Calculated properties

Within DFT-r2SCAN, Mg3Cd2Se5 (I-4m2) is found to have a min. optical phonon freq. at Γ (imag. as negative) of 38.77 cm⁻¹. B2 RuAl (uniaxially strained by -1.5% along [111]) was studied in DFT-r2SCAN, where its min. optical phonon freq. at Γ (imag. as negative) equals 319.3 cm⁻¹, its phonon-induced electrical resistivity parallel to the basal plane at 300 K equals 6.787 μΩ-cm, its e-ph resistivity at 300 K (I ∥ c) equals 6.551 μΩ-cm, its λe-ph equals 0.381 and its electron mean free path at 300 K equals 8.956 nm. In the lab, unstrained RuAl (Pm-3m) shows a resistivity of 14.3 μΩ cm (polycrystal, 300 K, van der Pauw).